First-principles data

PET-OMat-S (machine-learned potential) predicts that white tin (elemental tin) has a volume per atom of 28.5 Å³/atom. When it is measured, the volume is 27.05 Å³/atom (diffraction).

SCAN0 gives rock-salt CdS (Fm-3m) a calculated electronic band gap of 2.13 eV. When CdS (greenockite, P63mc) is measured, the band gap is 2.4 eV.

DFT-PBEsol gives PbGe3Si8 (P3m1) a volume per atom of 22.0 Å³/atom.

DFT (r2SCAN) predicts that Cu2HgSnTe4 (I-42m) (+0.75% biaxial strain in the (001) plane) has an a of 6.305 Å, a lattice constant c of 12.26 Å, a volumetric mass density of 6.522 g cm⁻³, an average nearest-neighbour interatomic distance of 2.650 Å, a distance from tin to the closest atom in its first coordination shell of 2.813 Å and a longest Sn bond length in the first coordination shell of 2.813 Å. Experiment gives unstrained Cu2HgSnTe4 (tetragonal, I-42m) a density of 6.66 g/cm³ (directly measured density). Experiment gives unstrained Cu2HgSnTe4 (I-42m) a = 6.19 Å.

r²SCAN+rVV10 gives ordered Sc0.5In0.5N (Pmmn) a direction-averaged hole mass m_h (harmonic mean) of 0.588 m0.

rSCAN predicts that Ga3Al3P4Sb2 (Pmm2) (remark: doubtful: it includes the strain energy of another functional's geometry) has an E_f of -0.46 eV per atom.

hybrid DFT (HSE06) predicts that BaWO3 (barium tungsten oxide) (Pm-3m) (remark: without LO-TO splitting) has a top zone-centre optical mode of 579 cm^-1.

optB88-vdW predicts that Sc2Ti3N4 (P-3m1) has a volume per atom of 11.3 Å³/atom.